First-principles data

(110) CsCl-type TiRu surface, 10.8 Å slab | BLYP | work function Φ: 4.1 eV
orthorhombic Ba$_{3}$Sr$_{5}$Ca$_{2}$Zn$_{2}$ (space group Imm2, no. 44) | HISS | theoretical energy band gap: 0.0 eV
hexagonal ScAgGa (space group P-6m2, no. 187) | PET-OMAD-S (machine-learned potential) | elastic constant C$_{44}$: 38.46 GPa | VRH Poisson's ratio: 0.280
In3S4 (space group I41/amd) | HSE06 | electronic DOS in a window of about ±0.4 eV centered on the Fermi energy: 0.296 states/eV per atom
(100) tetragonal W$_{2}$RuNi surface (space group I4/mmm, no. 139), 3.8 Å slab | MS1 | electronic DOS in a window of about ±0.2 eV centered on the Fermi energy: 1.049 states/eV per atom
Sc2SbBi (space group Pbcm), (010) surface, 3.6 Å film | LDA | IP: 5.3 eV
trigonal InBP$_{2}$ (space group P3m1, no. 156), gallium-for-indium substitution (GaIn) (site 1 of 2), substitution level 1/8 | HSE06 | electronic DOS in a window of about ±0.4 eV centered on the Fermi energy: 0.043 states/eV per atom
Bi$_{2}$SSeI$_{2}$, isolated sheet | HSE06 | lattice parameter a: 4.223 Å | cell parameter along the b axis: 7.460 Å | z$_{max}$ − z$_{min}$ of the atomic positions: 3.941 Å
rhombohedral RhCo$_{2}$Al$_{4}$ (space group R-3m, no. 166), neutral vacant rhodium site (VRh), 28-atom supercell, elemental reference states | HSE06 (remark: doubtful: it includes the strain energy of another functional's geometry) | ΔE$_{f}$: 3.2 eV
tetragonal Pt$_{5}$Pd (space group P4/mmm, no. 123), iron-for-palladium substitution (FePd), substitution level 1/4 | HSE06 (remark: doubtful: the cells may be in different spin or electronic states, so their differences needn't come from the stated change) | electronic DOS in a window of about ±0.4 eV centered on the Fermi energy: 0.596 states/eV per atom
orthorhombic V$_{13}$Cr$_{3}$ (space group Amm2, no. 38), neutral vanadium antisite on the chromium site (next to 1 Cr and 7 V), chromium-rich, 32 atoms/cell | HSE06 (remark: doubtful: it includes the strain energy of another functional's geometry) | ΔE$_{f}$: -1.1 eV
tetragonal In$_{5}$GaP$_{4}$As$_{2}$ (space group P-4m2, no. 115) | HSE06 | theoretical widest gap in the density of states around E$_{F}$: 1.032 eV | theoretical E$_{gap}$ (HOMO-LUMO): 1.032 eV
Ta$_{3}$W, film, in (110) orientation,, ca. 9 Å thick | HISS | theoretical energy band gap: 0.0 eV
(100) tetragonal SrNi$_{2}$Sb$_{2}$ surface (space group P4/nmm, no. 129), 4.5 Å slab | PBEsol | γ$_{surf}$: 0.8 J m-2
RhCu4 (space group I4/m), neutral Rh vacancy, 30-atom cell | PBEsol | electronic DOS in a window of about ±0.4 eV centered on the Fermi energy: 0.572 states/eV per atom
monoclinic Cd$_{7}$SnS$_{2}$Se$_{6}$ (space group Cm, no. 8), neutral vacant selenium site (VSe) (site 6 of 6), 32-atom supercell, elemental reference states | r2SCAN | ΔE$_{f}$: 2.8 eV
KGdS2 (space group R-3m), N substituting for S, 12.5% N | HSE06 | theoretical widest gap in the density of states around E$_{F}$: 2.527 eV | theoretical E$_{gap}$ (HOMO-LUMO): 0.000 eV | total magnetization of the cell: 27 μB | largest atomic spin magnetic moment: 6.863 μB [expt.: KGdS2 (R-3m): band gap 3.76 eV (doped, band edge in photoluminescence excitation)]
Sr3Cu2In4 (space group C2/m), (110) surface, 17.2 Å film | PBEsol (remark: doubtful: the cells may differ in a second way, such as a distortion that only some of them made, so their differences needn't come from the stated change) | γ$_{surf}$: 0.7 J m-2
orthorhombic ZrAuGa (space group Pnma, no. 62), lead-for-gallium substitution (PbGa), substitution level 1/8 | BEEF-vdW (remark: doubtful: it includes the strain energy of another functional's geometry) | substitution energy: 1.7 eV
Ca2Mg3Au2Ga (space group Cm), (010) surface, 4.4 Å film | r2SCAN (remark: doubtful) | electronic DOS in a window of about ±0.2 eV centered on the Fermi energy: 0.732 states/eV per atom
trigonal Sr$_{2}$CdO$_{3}$ (space group P-3m1, no. 164) | SevenNet-0 (machine-learned potential) | formation energy: -2.2 eV per atom
GaAl2P3 (space group C2221), (110) surface, 5.2 Å film | HSE06 | nearest-neighbor distance averaged over all atoms: 2.280 Å | geometric slab thickness excluding atomic radii: 4.719 Å | shortest interatomic distance: 2.258 Å
tetragonal TiIrCo$_{2}$ (space group P4/mmm, no. 123), neutral vacant titanium site (VTi), supercell of 32 atoms | PBEsol | electronic DOS in a window of about ±0.4 eV centered on the Fermi energy: 1.298 states/eV per atom
(10-11) rhombohedral TiPt$_{2}$Al$_{4}$ surface (space group R-3m, no. 166), 10.9 Å slab | PBEsol+SOC | electronic DOS in a window of about ±0.2 eV centered on the Fermi energy: 0.614 states/eV per atom | largest atomic spin magnetic moment: 0.310 μB | maximum magnitude of the site-projected orbital moment: 0.008 μB
monoclinic Ag$_{2}$HgGeSTe$_{3}$ (space group Cm, no. 8), chlorine-for-sulfur substitution (ClS), substitution level 1/4 | r2SCAN+rVV10 (remark: doubtful) | substitution energy: 0.1 eV
(110) cubic Ca$_{2}$AuGa surface (space group Fm-3m, no. 225), 10.2 Å slab | rMS-RPBEl (remark: doubtful: it includes the strain energy of another functional's geometry) | γ$_{surf}$: 0.6 J m-2
Ti2NbRuAl4 (space group Pmmm), neutral Ti-on-Al antisite (next to 4 Al, 4 Nb and 4 Ti), 32-atom cell | r2SCAN+SOC | electronic DOS in a window of about ±0.4 eV centered on the Fermi energy: 0.638 states/eV per atom
CsAuTe (space group Pmma) | HSE06 | lattice parameter a: 6.335 Å | cell parameter along the b axis: 5.432 Å | cell length c: 7.365 Å | volumetric mass density: 5.995 g cm⁻³ | nearest-neighbor distance averaged over all atoms: 3.009 Å | shortest interatomic distance: 2.610 Å [expt.: a = 6.211, b = 5.327, c = 7.172 Å (diffraction, on the paper's own axes)]
trigonal Y$_{3}$PdIn$_{5}$ (space group P31m, no. 157), neutral interstitial indium (In$_{\mathrm{i}}$), supercell of 27 atoms | r2SCAN (remark: doubtful: a label or description may not fit the structure that was computed) | electronic DOS in a window of about ±0.4 eV centered on the Fermi energy: 0.384 states/eV per atom
monoclinic Li$_{4}$SeO$_{5}$ (space group C2/c, no. 15) | HSE06 | formation energy: -1.7 eV per atom
Tl2ZrBr6 (space group C2/m) | PBEsol | electron effective mass: 1.38 m_e
TaV2Fe3 (space group P4/mmm), neutral Ta vacancy, 24-atom cell | LDA | spin polarization near E$_{F}$: 5.91 % | total magnetization of the cell: 1.793 μB | largest atomic spin magnetic moment: 0.248 μB